Crystal; Space group; System; Functional; Remark; Result; lab value
zinc sulfide; R3m; +4.5% (0001) biaxial strain, out-of-plane dimension fixed; PET-OMAD-S (machine-learned potential); -; lowest ω_opt(Γ) (< 0 if imaginary) 58.18 cm^-1; -
ordered Ga₀.₅Al₀.₅As₀.₅Sb₀.₅; Pmc2₁; -; PET-OMAD-S (machine-learned potential); -; bulk modulus B 56 GPa; -
ordered Co₂Ge₀.₅Si₀.₅; P4/mmm; -; DFT-r2SCAN; -; theoretical E_gap 0.00 eV; -
ordered CuAlSe₀.₅S₁.₅; C2; -; r2SCAN+D3(BJ); -; theoretical lowest direct bandgap 2.070 eV; -
magnesium sulfide; P4₂/mnm; +2% (110) biaxial strain, out-of-plane dimension fixed; HLE16; -; theoretical lowest direct bandgap 4.803 eV; -
strontium oxide; P4₂/mnm; -; PET-OMAD-S (machine-learned potential); -; cell volume per atom 22.0 Å³/atom; SrO (Fm-3m): volume = 17.01 Å³/atom (diffraction)
O1 Te1 Zr1; P4/nmm; -; DFT-r2SCAN; without LO-TO splitting; highest optical phonon frequency at Γ 546 cm^-1; -
Al1 Ca1 Ga1 S4; P4/nbm; -; CAM-B3LYP; -; bulk modulus B 41 GPa; -
ordered In₀.₂₅Ga₀.₇₅P₀.₂₅Sb₀.₇₅; Pmm2; -; DFT-PBEsol; -; enthalpy of formation -0.11 eV/atom; -
B1 Hf1 Ru3; Pm3̄m; -; MACE-MPA-0 (machine-learned potential); without LO-TO splitting; highest optical phonon frequency at Γ 578 cm^-1; -
Ba2 Pb1 Si1 Zn2; P6̄m2; shear strain of +2.25% between the [11̄00] and [112̄0] directions; DFT-r2SCAN; -; theoretical E_gap 0.00 eV; -
ordered Sn₀.₅Si₂.₅N₄; Pm; -; DFT-r2SCAN; -; cell volume per atom 11.3 Å³/atom; -
Ga2 In2 N3 Sb1; Pm; -; r2SCAN+SOC; -; enthalpy of formation -0.04 eV/atom; -
ordered Mg₀.₇₅Zn₀.₂₅Se₀.₂₅Te₀.₇₅; R3m; -; DFT-r2SCAN; -; m_e* 0.17 m_e; -
ordered Mg₀.₅Zn₀.₅SnSe₁.₅Te₀.₅; Cm; -; DFT-r2SCAN; -; "isotropic aggregate V_S 1.685 km/s; Debye temperature from elastic wave velocities 184.0 K"; -
Ca1 Eu5 Ga2 Zn4; I4/mmm; -; DFT-r2SCAN; -; "DOS near E_F (about ±0.4 eV) 1.930 states/eV per atom; spin polarization around the Fermi energy 70.30 %; VRH shear modulus G 23.00 GPa; Hill Young's modulus E_H 57.33 GPa; max. Γ phonon freq. (computed cell) 164.6 cm^-1; largest atomic spin magnetic moment 6.948 Bohr magnetons"; -
Mg3TaNb2Pt6; Cmmm; -; DFT-HSE06; -; enthalpy of formation -0.88 eV/atom; -
In3GaS4; R3m; -; DFT (LDA); doubtful: it includes the strain energy of another functional's geometry; enthalpy of formation -0.64 eV/atom; -
Sc4As3Se; Cmmm; -; DFT-PBEsol; -; cell volume per atom 19.8 Å³/atom; -
trigonal potassium hexahydridosilicate; -; -; DFT-PBEsol; -; "harmonic mean of the directional hole effective masses 0.840 m_e; VRH shear modulus G 14.44 GPa; Hill Young's modulus E_H 35.21 GPa; elastic stiffness constant C11 56.06 GPa; elastic stiffness constant C12 12.59 GPa"; -
Ba4 Cl1 F7; Pm; -; DFT-PBEsol; -; bulk modulus B 29 GPa; -
C1 Ge2 Sn3; I4̄m2; uniaxial strain ∥ [001]: -1%; optB88-vdW; -; DOS near E_F (about ±0.2 eV) 0.121 states/eV per atom; -
As1 Ba4 Br1 Se2; P2/m; -; PET-MAD-S 1.6+D3(BJ) (machine-learned potential); -; lowest ω_opt(Γ) (< 0 if imaginary) 47.74 cm^-1; -
Mg4HgO5; I4/m; -; DFT-HSE06; without LO-TO splitting; highest optical phonon frequency at Γ 604 cm^-1; -
Ba2AuInO4; P4/mmm; -; DFT-PBEsol; -; enthalpy of formation -1.89 eV/atom; -
A15 Cr₃Ge; -; -1.5% biaxial strain parallel to (111); DFT-PBEsol; -; lowest ω_opt(Γ) (< 0 if imaginary) 164.0 cm^-1; -
As1 Bi4 Ga3 In2; R3m; -; DFT (LDA); -; cell volume per atom 31.1 Å³/atom; -
Sr2CaSe3; P-3m1; -; DFT (LDA); without LO-TO splitting; highest optical phonon frequency at Γ 236 cm^-1; -
ordered In₀.₄Ga₀.₂Al₀.₄P; R3m; -; PET-MAD-S 1.6 (machine-learned potential); -; "VRH shear modulus G 39.03 GPa; Hill Young's modulus E_H 99.31 GPa; elastic stiffness constant C11 130.7 GPa; elastic stiffness constant C12 46.31 GPa; elastic stiffness constant C13 38.37 GPa; elastic stiffness constant C33 146.8 GPa"; -
ordered AlAs₀.₂Sb₀.₈; R3m; -; SG4; -; harmonic mean of the directional hole effective masses 0.183 m_e; -
Ag1 C1 N1 O1; Cmcm; +0.8% biaxial strain parallel to (010); DFT (LDA); doubtful: it relaxed to a cell whose proportions differ from the given one's by over 8%; theoretical E_gap 1.86 eV; unstrained Ag1 C1 N1 O1 (Cmcm): optical gap = 4.0 eV (optical)
B2 Mo1 W2; P4/mbm; -; DFT-PBEsol; -; "DOS near E_F (about ±0.2 eV) 0.431 states/eV per atom; VRH shear modulus G 194.3 GPa; Hill Young's modulus E_H 490.0 GPa; elastic stiffness constant C11 603.3 GPa; elastic stiffness constant C12 188.5 GPa; elastic stiffness constant C13 232.9 GPa"; -